Calculated properties

NaK₃Te₂O₆ (P3̄) was studied in r2SCAN+D4, where its calculated minimum direct energy gap equals 4.227 eV.
AlBNP (P6̄m2) ((0001) biaxial strain, ε = -1.6%) was studied in HSE06@PBE, where its calculated minimum direct energy gap equals 1.421 eV.
Measurements on unstrained TaYO4 (C2/c) find an optical gap of 5.0 eV (single crystal, absorption edge from Tauc plots of polarized transmittance). M'-type TaYO₄ (biaxially strained by +1% in the (100) plane, cell otherwise fixed) was studied in DFT-PBE, where its calculated minimum direct energy gap equals 4.470 eV.
Pb2ZrTiO6 (P4mm) was studied in PBEsol+U, where its calculated minimum direct energy gap equals 2.346 eV.
AlB₂N₃ (Fmm2) was studied in GW (G₀W₀@PBE), where its calculated minimum direct energy gap equals 5.122 eV.
In experiments on PtCs2Cl6 (Fm-3m), the optical gap is 2.16 eV (powder). Within HSE06@PBE, PtCs₂Cl₆ (Fm3̄m) is found to have a calculated minimum direct energy gap of 3.436 eV.
Experiment gives MgGeN2 (Pna21) a band gap of 4.28 eV (film, optical transmittance). MgGeN₂ (P3m1) (-1.5% axial strain in the [0001] direction) was studied in GW (G₀W₀@PBE), where its calculated minimum direct energy gap equals 1.343 eV.
GaBPAs (R3m) was studied in HSE06@PBE, where its calculated minimum direct energy gap equals 1.959 eV.
Within DFT (LDA), Lu₂MgO₄ (I4/mmm) (P = 6 GPa) is found to have a calculated minimum direct energy gap of 3.486 eV.
YGa2N3 (P-3m1) was studied in DFT (LDA), where its calculated minimum direct energy gap equals 1.164 eV.
Within DFT-PBE, a two-dimensional crystal of PtSe₂ is found to have a calculated minimum direct energy gap of 1.504 eV.
As₃N₅ (Imm2) ((100) biaxial strain, ε = -2.4%) was studied in DFT-PBEsol, where its calculated minimum direct energy gap equals 1.350 eV.